Crystal, Symmetry, Case, Method, Remark, Result, lab value
Ba3P2O2S6, P-3m1, -, r²SCAN+rVV10, -, computed energy gap 2.36 eV, -
corundum-type diindium trisulfide, -, at 4 GPa, optB88-vdW, -, computed energy gap 0.67 eV, "In2S3 (β, I41/amd) at ambient pressure: band gap 2.0 eV"
NaRa2O6I, Fm-3m, -, GGA-PBEsol, -, effective mass of electrons 0.43 m0, -
ZrTiNSe, R3m, -, PET-OMat-S (machine-learned potential), without LO-TO splitting, highest phonon wavenumber at q = 0 (without LO–TO splitting) 468 cm-1, -
Zn3CoN, P4/mmm, -, GGA-PBEsol, -, density of states N(E) averaged over approximately E_F ± 0.4 eV 0.429 states/eV per atom; spin polarisation near the Fermi level -7.80 %; highest zone-center phonon frequency of the computed cell 786.4 cm-1; maximum spin magnetic moment on a single atom 0.554 μ_B, -
YSc3Hf4Ag4, Cm, -, r²SCAN, -, computed energy gap 0.00 eV, -
NdHI2, P63/mmc, [11-20]–[0001] shear strain: +2.25%, rVV10, doubtful, minimum distance from I to its nearest neighbors 3.234 Å; maximum first-shell I–neighbour separation r_max 3.244 Å, -
SbAu3, Pmmn, -, AM05, doubtful: it includes the strain energy of another functional's geometry, ΔE_f 0.03 eV per atom, -
CaGa2SiP3N, Cm, -, r²SCAN, -, highest zone-center phonon frequency of the computed cell 804.7 cm-1, -
ordered InP0.75As0.25, Amm2, -, optPBE-vdW, -, ΔE_f -0.22 eV per atom, -
MgPt2Si2, C2/m, -, PET-OMAD-S (machine-learned potential), -, lowest zone-centre optic mode frequency (negative when imaginary) 96.74 cm-1, -
ordered CdSe0.25Te0.75, Pm, under biaxial strain of -0.5% in the (001) plane, DFT-LDA, -, computed direct band gap 0.285 eV, -
elemental silicon-III, -, at 6 GPa, GFN1-xTB (tight binding), -, V/N 18.9 Å³/atom, Si (Ia-3) at ambient pressure: volume 18.26 Å³/atom (diffraction)
Pb2GeSiTe8, C2/m, -, SCAN+rVV10, doubtful: it includes the strain energy of another functional's geometry, ΔE_f 0.12 eV per atom, -
AgCdAlTe3, Cm, -, PET-OMat-S+D3(BJ) (machine-learned potential), -, bulk modulus B 44 GPa, -
Cd4Zn2Se5Te, P3m1, at 1 GPa, GGA-PBEsol, -, V/N 26.6 Å³/atom, -